DFT results

Mn3 O4 (I41/amd, No. 141) by optB86b-vdW → lattice constant a 5.730 Å, lattice parameter c 9.374 Å; vs experimental value: a = 5.759, c = 9.466 Å (powder, 300 K, time-of-flight neutron diffraction)
Ni2In-type MnPtGa by r²SCANh → lattice constant a 4.341 Å, lattice parameter c 5.612 Å; vs experimental value: a = 4.331, c = 5.574 Å (300 K, neutron powder diffraction)